First-principles data

According to PBEsol, B substituting for Si in Ca2GeSiN4 (I-4) (1 in 4) has a substitution energy of 3.4 eV.
At the PBEsol level, cubic Sc3ZrN4 (Pm-3m) shows a density of states within about 0.4 eV of the Fermi level of 0.148 states/eV per atom.
At the HSE06 level, orthorhombic Fe2SrOSe2 (Pmmn) (remark: not the ground state; doubtful: differences from other cells or methods may come from unequal k-meshes, smearings or other settings) shows a calculated gap between filled and empty levels of 0.146 eV and a calculated widest gap near the Fermi level of 0.539 eV.
At the PBEsol level, a (11-20)-oriented surface of rhombohedral TbLiSe2 (R-3m) (8.1 Å film) shows a net magnetic moment of 1.5 μB per atom.
At the r2SCAN level, hexagonal ordered Ba0.75Sr0.25 (P-6m2) shows a density of states within about 0.4 eV of the Fermi level of 1.684 states/eV per atom.
According to PBEsol+DMFT, a (10-10)-oriented surface of hexagonal InCu4Mn (P63mc) (4.2 Å film) has a largest lasting moment of a d shell in the paramagnet of 3.797 μB and a largest instantaneous moment of a d shell of 3.875 μB.
According to LDA, Mg4CdZnS6 (P2/m) has a calculated widest gap near the Fermi level of 1.253 eV and a calculated gap between filled and empty levels of 1.253 eV.
At the r2SCAN+D3(BJ) level, P at the O position in VO2(R) (1 in 16) shows a density of states within about 0.4 eV of the Fermi level of 0.287 states/eV per atom, a spin polarisation near the Fermi level of 94.51 %, a net spin moment of the cell of 7 μB and a largest spin moment on one atom of 1.097 μB.
At the MEAM (force field) level, Ag2Cu3 (P4/mmm) shows a bulk modulus of 131 GPa.
According to MACE-MPA-0 (machine-learned potential), rhombohedral Al4Ni2IrRu (R-3m) has a formation energy of -0.7 eV per atom.
At the r2SCAN level, the (100) surface of TaP (I41md) (8.3 Å film) shows a surface energy of 3.0 J/m².
At the PBEsol level, the (110) surface of LaCuIn2 (Cmcm) (8.3 Å film) shows a surface energy of 1.1 J/m².
According to PBEsol, Rb2AuBr4 (P4/mmm) has a density of states within about 0.4 eV of the Fermi level of 0.305 states/eV per atom, a shear modulus (Hill average) of 6.24 GPa, a Young's modulus (Hill average) of 15.79 GPa, an elastic constant C11 of 18.94 GPa, an elastic constant C12 of 8.03 GPa and an elastic constant C13 of 7.06 GPa.
According to HSE06, orthorhombic AgCs2As (Cmcm) has a shear modulus (Hill average) of 6.18 GPa, a Poisson's ratio (Hill average) of 0.290, a longitudinal speed of sound in a polycrystal of 2.058 km/s, a transverse speed of sound in a polycrystal of 1.119 km/s and an elastic Debye temperature of 110.8 K.
At the r2SCAN+rVV10 level, a neutral vacancy on the Zn sublattice (site 4 of 5) in tetragonal AlZn7Sr2 (P-4m2) (30-atom cell, from the pure elements) shows a formation energy of 1.2 eV.
According to r2SCAN, tetragonal Ag2Mg4Sr (P42/mnm) has a formation energy of -0.2 eV per atom.
At the HSE03 level, a (100)-oriented surface of tetragonal Pt2CoW (I4/mmm) (7.5 Å film) shows a density of states within about 0.2 eV of the Fermi level of 0.431 states/eV per atom, a spin polarisation near the Fermi level of -19.08 % and a largest spin moment on one atom of 2.105 μB.
At the LDA level, a neutral N vacancy (next to 2 Ga and 2 In) in InGa3N4 (Pmm2) (32-atom cell) (remark: doubtful) shows a calculated widest gap near the Fermi level of 1.985 eV. Measurements on In0.25Ga0.75N (alloy, wurtzite, P63mc) find a band gap of 2.71 eV (film, spectroscopic ellipsometry).
According to HSEsol, a neutral O interstitial in TiIrP (Pnma) (24-atom cell) has a density of states within about 0.4 eV of the Fermi level of 0.195 states/eV per atom.
At the PBEsol level, Pt at the Ca position (11-fold site) in orthorhombic Ca3SiO (Imma) (1 in 18) shows a substitution energy of 1.4 eV.
At the BEEF-vdW level, a (110)-oriented surface of L10 RhV (9.5 Å film) shows a work function of 4.7 eV.
According to N12, a neutral native Ag interstitial in monoclinic AuAgS2 (C2/m) (36-atom cell, from the pure elements) (remark: doubtful: it includes the strain energy of another functional's geometry) has a formation energy of 0.6 eV.
At the PET-OMAD-S (machine-learned potential) level, monoclinic ordered InAs0.5Sb0.5 (C2/m) shows a formation energy of 0.0 eV per atom.
According to PBEsol, Ni at the Pd position (next to 4 Pd and 8 V) in tetragonal Pd3V2 (I4/mmm) (1 in 15) has a substitution energy of 0.2 eV.